Simulation summary

When tetragonal HfTi2MoN4 (P4/mmm) is calculated with PBE, the calculated band gap is 0.00 eV.
We ran LDA on trigonal Ge3Si (P-3m1) ((11-20) plane strained biaxially by +2%) and found that its length of lattice vector a is 3.975 angstrom, its length of lattice vector c is 13.20 angstrom, its crystallographic density Dx is 4.588 g cm⁻³, its average nearest-neighbor distance is 2.422 angstrom, its d_min(Ge–first shell) is 2.412 angstrom and its distance from Ge to its farthest first-shell neighbor is 2.488 angstrom.
We ran PBEsol on orthorhombic YSc3AlInP6 (Pmm2) and found that its formation enthalpy is -0.98 eV per atom.
We ran LDA on tetragonal Nd2CuO4 (neodymium cuprate) (I4/mmm) (+1.5% [001] uniaxial strain) and found that its length of lattice vector a is 3.846 angstrom, its length of lattice vector c is 11.78 angstrom, its crystallographic density Dx is 7.932 g cm⁻³, its average nearest-neighbor distance is 2.129 angstrom, its d_min(Cu–first shell) is 1.923 angstrom and its distance from Cu to its farthest first-shell neighbor is 1.923 angstrom. As measured, unstrained Nd2CuO4 (I4/mmm) has a = 3.94 Å. As measured, unstrained Nd2CuO4 (tetragonal, I4/mmm) has a density of 7.3 g/cm³.
We ran r²SCAN on ScYO3 (R3c) and found that its cell volume per atom is 12.9 Å3/atom.
We ran PW91 on orthorhombic AlBNP (Pmm2) (remark: doubtful: it includes the strain energy of another functional's geometry) and found that its formation enthalpy is -0.46 eV per atom.
When rhombohedral Bi8Te9 (R-3m) is calculated with PBE+D4, the cell volume per atom is 34.2 Å3/atom. Measurements on it find a volume of 34.02 Å³/atom (diffraction).
We ran PET-OMat-S (machine-learned potential) on monoclinic Ag2PbZrS4 (C2/m) (remark: without LO-TO splitting) and found that its maximum zone-center phonon frequency (no LO-TO splitting) is 284 1/cm.
When wurtzite silicon carbide is calculated with PET-OMat-S (machine-learned potential), the ΔE relative to Cm is -262.9 meV atom⁻¹.
We ran r²SCAN on orthorhombic PbSiGe2 (Ima2) (ordered C2 structure) (remark: doubtful: it includes the strain energy of another functional's geometry) and found that its relative energy E_rel (reference: P-4m2 ordering) is 12.43 meV atom⁻¹.
We ran SevenNet-0 (machine-learned potential) on TaInO2 (P-6m2) and found that its cell volume per atom is 15.1 Å3/atom.
We ran PET-OMAD-S (machine-learned potential) on orthorhombic LaY3N4 (Cmmm) and found that its cell volume per atom is 15.3 Å3/atom.
When tetragonal LiH2N (at p = 2 GPa) is calculated with HSE06@PBE, the calculated band gap is 5.12 eV.
When orthorhombic AuAg2In3 (Amm2) is calculated with SevenNet-0 (machine-learned potential), the cell volume per atom is 21.5 Å3/atom.
We ran PET-OMAD-S (machine-learned potential) on BiSb3SeTe5 (Imm2) (+1.5% biaxial strain in the (001) plane) and found that its E_strained − E_unstrained is 3.072 meV atom⁻¹ and its average in-plane stress (tensile positive) is 1.051 GPa.
When CoCuAl (F-43m) (+0.5% biaxial strain in the (111) plane) is calculated with PBE, the length of lattice vector a is 5.549 angstrom, the crystallographic density Dx is 5.812 g cm⁻³, the average nearest-neighbor distance is 2.398 angstrom, the d_min(Cu–first shell) is 2.397 angstrom, the distance from Cu to its farthest first-shell neighbor is 2.405 angstrom and the lattice strain perpendicular to the (111) planes is -0.910 %.
We ran r2SCAN0 on rhombohedral SrBi2TiO6 (R32) and found that its calculated band gap is 2.47 eV.
We ran PBEsol on rhombohedral CsGa7 (R-3m) ([0001] axis strained by +2%, remaining dimensions unchanged) and found that its electronic density of states near the Fermi level (within about 0.4 eV) is 0.212 states/eV per atom, its E_strained − E_unstrained is 1.907 meV atom⁻¹ and its uniaxial normal stress (compression negative) is 1.604 GPa.
We ran PBE on tetragonal Pb5S4Se (I4/mmm) and found that its cell volume per atom is 28.1 Å3/atom.
When AlB3N2P2 (P3m1) is calculated with PBEsol, the length of lattice vector a is 3.030 angstrom, the length of lattice vector c is 9.997 angstrom, the crystallographic density Dx is 3.120 g cm⁻³ and the average nearest-neighbor distance is 1.791 angstrom.
When Fe3Rh (R-3m) is calculated with PBEsol, the calculated band gap is 0.00 eV.
When monoclinic hafnium oxide is calculated with PBE (remark: doubtful: it includes the strain energy of another functional's geometry), the formation enthalpy is -3.45 eV per atom. Experimentally, HfO2 (P21/c) has a formation enthalpy of -1144.7 kJ/mol (monoclinic, 298 K).
We ran PBE on orthorhombic Al3O4 (Imma) (at p = 1.5 GPa) and found that its length of lattice vector a is 5.552 angstrom, its b lattice parameter is 6.076 angstrom, its length of lattice vector c is 8.104 angstrom, its crystallographic density Dx is 3.522 g cm⁻³, its average nearest-neighbor distance is 1.921 angstrom and its d_min(Al–first shell) is 1.890 angstrom.
We ran PBE+U on Na2CrOF4 (Cmcm) and found that its magnetic moment is 0.25 Bohr magnetons per atom.
We ran PBEsol on monoclinic Ga2AlPAs2 (Cm) ((001) plane strained biaxially by +2%) and found that its electron band mass is 0.07 mₑ.
We ran PBE on hexagonal WTi2ReS8 (P-6m2) ((0001) plane strained biaxially by -0.8%) (remark: doubtful: the cells may be in different spin or electronic states, so their differences needn't come from the stated change) and found that its largest local spin magnetic moment μ_spin is 0.000 Bohr magnetons.
We ran PBE on B20 nickel monosilicide ((001) biaxial strain, ε∥ = +2%, ε⊥ = 0) and found that its electronic density of states near the Fermi level (within about 0.2 eV) is 0.369 states/eV per atom, its E_strained − E_unstrained is 9.734 meV atom⁻¹ and its average in-plane stress (tensile positive) is 6.689 GPa.
When Cs2MnS2 (Ibam) (-0.75% uniaxial strain along [001]) is calculated with PBEsol, the length of lattice vector a is 7.249 angstrom, the b lattice parameter is 13.74 angstrom, the length of lattice vector c is 6.342 angstrom, the crystallographic density Dx is 4.047 g cm⁻³, the average nearest-neighbor distance is 2.830 angstrom and the d_min(Cs–first shell) is 3.462 angstrom. In experiments on Cs2MnS2 (Ibam), a = 7.589, b = 13.781, c = 6.414 Å (diffraction, on the paper's own axes).
When MnFe2Pt4Ni5 (P4mm) (+1.5% uniaxial strain along [001]) is calculated with PET-OMat-S (machine-learned potential), the cell volume per atom is 12.8 Å3/atom.
We ran r²SCAN on monoclinic Sn5GeSi10 (P2) ((100) plane strained biaxially by -1%) and found that its calculated band gap is 0.21 eV.
When Ge3Si5 (Amm2) (+1% biaxial strain in the (100) plane) is calculated with PBE, the cell volume per atom is 22.0 Å3/atom.
When cubic Laves phase lanthanum dialuminide is calculated with r²SCAN, the formation enthalpy is -0.55 eV per atom. In the lab, LaAl2 (Fd-3m) shows a formation enthalpy of -36 kcal/mol (298 K).